* Fe-Pt compound FePt$_8$ [No. 139]: r2SCAN theoretical band gap 0.0 eV
* ZnGaNO [No. 29], germanium-for-gallium substitution, 1/8 substitution: optB88-vdW (remark: doubtful: it includes the strain energy of another functional's geometry) substitutional energy 1.4 eV
* barium iridium phosphide BaIrP [No. 198], sulfur-for-phosphorus substitution, 1/8 substitution: r2SCAN lattice parameter a 6.495 Å, average nearest-neighbor distance at the 3-coordinate dopant site 2.358 Å, volume change per atom -0.295 %
* bismuth niobium oxide BiNbO$_4$ [No. 36], (110) facet, 3.8 Å slab: PBEsol theoretical band gap 3.0 eV; vs measured: BiNbO4 (Pnna): optical gap = 3.08 eV (at an unstated temperature, by diffuse reflectance, on a polycrystal)
* Ru-Co-Ni compound RuCoNi [No. 12]: LDA (remark: doubtful: it includes the strain energy of another functional's geometry) heat of formation 0.2 eV atom⁻¹
* rubidium gadolinium telluride RbGdTe$_4$ [No. 125], (100) facet, 10.1 Å slab: SevenNet-0 (machine-learned potential) surface energy 0.3 J m-2
* InSb$_2$Se [No. 160], two-dimensional (2D) nanosheet, 1 monolayer: r2SCAN+D3(BJ) average nearest-neighbor distance ⟨d$_{NN}$⟩ 2.768 Å, separation of the outermost nuclei along the surface normal 5.260 Å, lattice parameter a 4.052 Å
* Mn-Fe-Co-Ni compound MnFe$_2$CoNi$_2$ [No. 123]: PBEsol average volume per atom 11 Å³ per atom